Simulation summary

Formula & Space group & Case & Theory & Remark & Volume [Å³ per atom] & experimental value \\
\hline
KLiTe & P$\bar{6}$m2 & - & WC & - & 31 & KLiTe (P4/nmm): volume = 30.12 Å³/atom (diffraction) \\
EuNi2Si2 & I4/mmm & - & DFT-PBEsol & - & 15 & - \\
TiV$_2$Mo & F$\bar{4}$3m & - & DFT-HSE06 & - & 14 & - \\
InGaB$_2$N$_4$ & I$\bar{4}$2m & at a pressure of 1.5 GPa & PET-OMAD-S (machine-learned potential) & - & 9 & - \\
diamond (C) & - & uniaxial strain ε = -2.4% along [111] & MACE-MPA-0 (machine-learned potential) & - & 6 & unstrained C (Fd-3m): volume = 5.67 Å³/atom (303 K, diffraction) \\
VSnS$_3$Te & P3m1 & - & rVV10 & doubtful: it relaxed to a cell whose proportions differ from the given one's by over 8% & 23 & - \\
4H-ZnS & P6$_3$mc & uniaxial strain ε = +0.5% along [0001] & vdW-DF & - & 21 & unstrained ZnS (4-layer polytype, P63mc): volume = 19.81 Å³/atom (diffraction) \\
rock-salt SrO & Fm-3m & -1.6% biaxial strain in the (001) plane & DFT-PBEsol & - & 17 & unstrained SrO (Fm-3m): volume = 17.18 Å³/atom (diffraction) \\
TaVWRu & P4mm & - & DFT-PBEsol & - & 15 & - \\
AlB$_2$N$_2$P & I$\bar{4}$m2 & - & DFT-r2SCAN & - & 9 & - \\
Cs₂F₆NaRh & Fm-3m & - & r²SCAN-L & - & 16 & - \\
NbTaWMo & Pmmm & - & DFT-r2SCAN & - & 17 & - \\
alpha-GeTe & - & - & DFT-PBEsol & - & 26 & GeTe (Fm-3m): volume = 27.27 Å³/atom (diffraction) \\
TiW2CN2 & Cm & - & HSEsol & - & 10 & - \\
YHf$_2$Ir$_2$ & Fmmm & - & DFT-PBEsol & - & 21 & - \\
Cu$_5$Ga & Cmmm & +1% biaxial strain parallel to (001) & DFT-r2SCAN & - & 12 & - \\
Ti2RuZn & P4/mmm & +1% uniaxial strain along [001] & DFT-r2SCAN & - & 15 & - \\
Cd$_6$TeSe$_5$ & Cm & - & DFT-PBEsol & - & 29 & - \\
Co2AlSi3 & Pn-3m & - & DFT (LDA) & - & 13 & - \\
PNO & I212121 & +1% biaxial strain in the (010) plane & DFT-r2SCAN & - & 13 & - \\
Hf$_2$Au$_3$Rh & P4mm & - & MACE-MPA-0 (machine-learned potential) & - & 18 & - \\
CsAgSeF$_6$ & P312 & - & DFT-r2SCAN & - & 21 & - \\
SnZrS$_2$Te$_2$ & Cm & - & r²SCAN+D3(BJ) & - & 28 & - \\
CuSc$_2$InN & P4/mmm & - & DFT-PBEsol & - & 16 & - \\
SrMgCuSi$_2$ & I$\bar{4}$m2 & - & HISS+SOC & - & 20 & - \\
Sn2SSe & I41/amd & at 2 GPa & DFT (LDA) & - & 24 & - \\
ordered ZnSn$_{0.5}$Si$_{0.5}$Sb$_2$ & No. 82 & - & DFT-HSE06 & - & 30 & - \\
Sr2OTe & P4/nmm & - & TM & - & 27 & - \\
BaP$_3$ & C2/m & - & DFT-PBEsol & - & 24 & - \\
La3RhAl3Sn2 & P-62m & - & DFT-PBEsol & - & 24 & - \\
SrV$_2$O$_6$ & C2/m & at a pressure of 6 GPa & optB88-vdW & - & 12 & SrV2O6 (Pnma) at ambient pressure: volume = 12.49 Å³/atom (diffraction) \\
Nb5Cu & Cmmm & - & vdW-DF-cx & - & 17 & - \\